First-principles data

crystal & symmetry & case & theory & remark & result & lab value \\
\hline
rock-salt InN & Fm-3m & - & r²SCAN+SOC & - & bulk modulus 190 GPa & bulk modulus = 170 GPa (rocksalt) \\
magnetite (Fe3O4) & Fd-3m & -1.2% uniaxial strain along [111] & CHGNet 0.3.0 (machine-learned potential) & not the ground state & strain energy E$_{s}$ -1.899 meV per atom; uniaxial stress (tension positive) -2.217 GPa & - \\
MgNd2Ni2 & P4/mbm & - & DFT (PBE) & - & cell length a 7.487 Å; cell parameter along the c axis 3.884 Å & a = 7.525 Å (X-ray diffraction) \\
Mo$_{2}$W$_{2}$Se$_{7}$Te & No. 156 & - & SevenNet-0+D3(BJ) (machine-learned potential) & without LO-TO splitting & highest Γ-point phonon frequency 341 cm^-1 & - \\
Sr2HfTiO6 & Pmm2 & - & DFT (r2SCAN) & - & formation energy per atom -3.59 eV atom⁻¹ & - \\
TaWCrN3 & P3m1 & - & MACE-MPA-0 (machine-learned potential) & without LO-TO splitting & highest Γ-point phonon frequency 523 cm^-1 & - \\
WTaS$_{2}$Se$_{2}$ & No. 156 & (0001)-plane biaxial strain: +2.4% & r²SCAN+D3(BJ) & - & density of states N(E) averaged over approximately E$_{F}$ ± 0.2 eV 0.413 states/eV per atom; strain energy E$_{s}$ 17.66 meV per atom; average in-plane stress (tensile positive) 5.736 GPa & - \\
RhRu$_{2}$ & No. 63 & -1.6% strain applied along the [100] axis & DFT (r2SCAN) & - & V/N 13.5 Å^3/atom & - \\
AlGaAsSb & No. 156 & - & DFT (PBE) & - & V/N 26.7 Å^3/atom & - \\
CaCl$_{2}$ & - & two-dimensional structure & PET-MAD-S 1.6 (machine-learned potential) & - & mean in-plane stiffness (2D Young's modulus) 25.10 N/m & - \\
Co$_{4}$SiGe$_{3}$ & No. 146 & (0001)-plane biaxial strain: +2% & DFT (PBE) & - & cell length a 6.633 Å; cell parameter along the c axis 7.794 Å; D$_{calc}$ 8.081 g/cm3; average nearest-neighbor distance 2.348 Å; shortest Ge–neighbor distance in the first coordination shell 2.399 Å; d$_{max}$ from Ge to its first coordination shell 2.933 Å & - \\
Al$_{2}$Co & No. 164 & - & DFT (PBEsol) & - & longitudinal sound velocity v$_{l}$ (polycrystalline) 6.606 km/s; v$_{t}$ (polycrystal) 3.587 km/s; θ$_{D}$^el 502.7 K & - \\
Bi$_{2}$Te$_{3}$ & - & two-dimensional structure, biaxial in-plane strain ε = +1% & HSE06@PBE & - & theoretical minimum direct band gap 1.712 eV & - \\
ScInO$_{3}$ & No. 12 & under 2.5 GPa pressure & DFT (PBEsol) & - & lowest zone-center optical phonon frequency (negative if imaginary) 56.37 cm^-1; average electronic part of the relative permittivity 4.600; static refractive index n(0) averaged over directions 2.145 & - \\
GaAlAs$_{2}$ & No. 156 & - & PET-MAD-S 1.6 (machine-learned potential) & - & V/N 22.9 Å^3/atom & - \\
TeN$_{2}$ & No. 194 & lattice fixed to that of WN$_{2}$ & revPBE & - & density of states N(E) averaged over approximately E$_{F}$ ± 0.2 eV 0.315 states/eV per atom & - \\
SrBiO2I & Cmcm & -0.5% uniaxial strain along [100] & PBEsol+D3 & - & V/N 21.9 Å^3/atom & unstrained SrBiO2I (Cmcm): volume = 22.80 Å³/atom (diffraction) \\
Pt$_{4}$SeS$_{7}$ & - & two-dimensional structure & GFN1-xTB (tight binding) & - & theoretical bandgap energy 1.41 eV & - \\
NiLa$_{2}$SiO$_{6}$ & No. 123 & - & PET-OMat-S (machine-learned potential) & - & V/N 11.3 Å^3/atom & - \\
WLu$_{2}$Te$_{6}$ & No. 148 & under 1.5 GPa pressure & MACE-MPA-0 (machine-learned potential) & - & V/N 29.9 Å^3/atom & - \\
YScInN3 & P3m1 & - & DFT (PBEsol) & - & lowest zone-center optical phonon frequency (negative if imaginary) 104.2 cm^-1; average electronic part of the relative permittivity 9.384; static refractive index n(0) averaged over directions 3.063 & - \\
rutile PtO$_{2}$ & - & - & DFT (r2SCAN) & - & density of states N(E) averaged over approximately E$_{F}$ ± 0.2 eV 0.334 states/eV per atom & - \\
ZnHgCd$_{2}$S$_{4}$ & No. 156 & - & r²SCAN+rVV10 & - & orientationally averaged effective hole mass (harmonic average) 0.337 mₑ & - \\
Co3InSnS2 & R-3m & +2.25% shear strain between [11-20] and [0001] & DFT (PBE) & - & strain energy E$_{s}$ 1.408 meV per atom; shearing stress (τ) 1.272 GPa & - \\
NbMnO$_{2}$S$_{2}$ & No. 6 & under 8 GPa pressure & DFT (PBE) & - & density of states N(E) averaged over approximately E$_{F}$ ± 0.2 eV 0.483 states/eV per atom; spin polarization P close to the Fermi level -4.27 %; largest atomic spin magnetic moment 2.766 μB & - \\
IrSn4 & Ccce & -0.75% biaxial strain in the (001) plane & DFT (r2SCAN) & doubtful & density of states N(E) averaged over approximately E$_{F}$ ± 0.2 eV 0.381 states/eV per atom; strain energy E$_{s}$ 1.521 meV per atom & - \\
SnHgSTe & No. 123 & under 1.5 GPa pressure & DFT (PBEsol) & - & theoretical bandgap energy 0.00 eV & - \\
Ni & Im-3m & at 2.5 GPa & DFT (PBEsol) & - & density of states N(E) averaged over approximately E$_{F}$ ± 0.2 eV 1.812 states/eV per atom; mean magnitude of the group velocity on the Fermi surface 2.938 10⁵ m/s & - \\
MoTi & No. 65 & +1% strain applied along the [010] axis & EAM (force field) & doubtful: it relaxed to a cell whose proportions differ from the given one's by over 8% & strain energy E$_{s}$ 1.125 meV per atom; uniaxial stress (tension positive) 2.182 GPa & - \\
GaIn$_{5}$N$_{6}$ & No. 156 & (0001)-plane biaxial strain: -3% & DFT (PBEsol) & - & theoretical bandgap energy 0.00 eV & - \\
Zr$_{3}$HfN$_{4}$ & No. 221 & - & WC & - & density of states N(E) averaged over approximately E$_{F}$ ± 0.2 eV 0.320 states/eV per atom & - \\
NiCo$_{5}$Ti$_{4}$ & No. 123 & +1% equibiaxial strain in (110), other strain components zero & DFT (PBEsol) & - & spin polarization P close to the Fermi level -20.45 %; average in-plane stress (tensile positive) 4.342 GPa & - \\